Calculated properties

[LDA] CoNi2Ge in P4/mmm: elastic constant C12 = 205.7 GPa, elastic constant C13 = 180.3 GPa, elastic constant C33 = 359.7 GPa, elastic constant C44 = 135.8 GPa, largest spin moment on one atom = 0.392 μB, magnetocrystalline anisotropy (positive for an easy axis) = 0.028 meV/atom
[r2SCAN] AlCoCuRu in No. 99: elastic constant C12 = 181.3 GPa, elastic constant C13 = 166.2 GPa, elastic constant C33 = 252.6 GPa, elastic constant C44 = 146.0 GPa, largest spin moment on one atom = 1.405 μB, Poisson's ratio (Hill average) = 0.316
[r2SCAN] B2Mn in No. 191, on the lattice of NbB2: elastic constant C12 = 83.20 GPa, elastic constant C13 = -38.60 GPa, elastic constant C33 = 99.48 GPa, elastic constant C44 = 36.51 GPa, largest spin moment on one atom = 3.535 μB, Poisson's ratio (Hill average) = 0.096; vs experiment: unstrained B2Mn (P6/mmm): ordered moment = 2.6 μB (powder, for Mn, neutron diffraction)
[PBEsol] full-Heusler Co2GaZr in No. 225: elastic constant C12 = 143.9 GPa, elastic constant C44 = 91.26 GPa, largest spin moment on one atom = 0.560 μB, Poisson's ratio (Hill average) = 0.316, longitudinal speed of sound in a polycrystal = 5.748 km/s, transverse speed of sound in a polycrystal = 2.981 km/s
[PBEsol] AlCr in No. 221 (remark: not the ground state): elastic constant C12 = 98.88 GPa, elastic constant C44 = 133.4 GPa, largest spin moment on one atom = 2.448 μB, Poisson's ratio (Hill average) = 0.217, longitudinal speed of sound in a polycrystal = 7.464 km/s, transverse speed of sound in a polycrystal = 4.489 km/s
[PBEsol] AlCo2Cu in No. 123: elastic constant C12 = 46.94 GPa, elastic constant C13 = 169.5 GPa, elastic constant C33 = 248.3 GPa, elastic constant C44 = 167.3 GPa, largest spin moment on one atom = 0.631 μB, Poisson's ratio (Hill average) = 0.294
[PBEsol] CeY2In3 in P4/mmm: elastic constant C12 = 44.07 GPa, elastic constant C13 = 56.73 GPa, elastic constant C33 = 90.16 GPa, elastic constant C44 = 55.20 GPa, Poisson's ratio (Hill average) = 0.285, longitudinal speed of sound in a polycrystal = 3.718 km/s
[PBEsol] Cu3Fe in No. 139: elastic constant C12 = 133.6 GPa, elastic constant C13 = 155.0 GPa, elastic constant C33 = 200.6 GPa, elastic constant C44 = 112.8 GPa, largest spin moment on one atom = 2.686 μB, Poisson's ratio (Hill average) = 0.332
[PBEsol] CrCuFe2 in No. 139 (remark: doubtful): elastic constant C12 = 187.7 GPa, elastic constant C13 = 141.3 GPa, elastic constant C33 = 249.1 GPa, elastic constant C44 = 148.9 GPa, largest spin moment on one atom = 1.884 μB, Poisson's ratio (Hill average) = 0.269
[PBEsol] CoFe2Ni in No. 123: elastic constant C12 = 133.0 GPa, elastic constant C13 = 182.9 GPa, elastic constant C33 = 256.2 GPa, elastic constant C44 = 139.4 GPa, largest spin moment on one atom = 2.511 μB, Poisson's ratio (Hill average) = 0.323
[r2SCAN] MnZn in P4/mmm: elastic constant C12 = 29.64 GPa, elastic constant C13 = 86.63 GPa, elastic constant C33 = 108.0 GPa, elastic constant C44 = 84.96 GPa, largest spin moment on one atom = 3.877 μB, Poisson's ratio (Hill average) = 0.290; vs experiment: Mn0.50Zn0.50 (alloy, β1, CsCl type, Pm-3m): ordered moment = 3.4 μB (for Mn, canted, total Mn moment, neutron diffraction)
[r2SCAN] CrIr2Ru in No. 123, on the lattice of NbRuIr2 (remark: doubtful): elastic constant C12 = 116.5 GPa, elastic constant C13 = 117.2 GPa, elastic constant C33 = 340.1 GPa, elastic constant C44 = 176.3 GPa, largest spin moment on one atom = 2.898 μB, Poisson's ratio (Hill average) = 0.191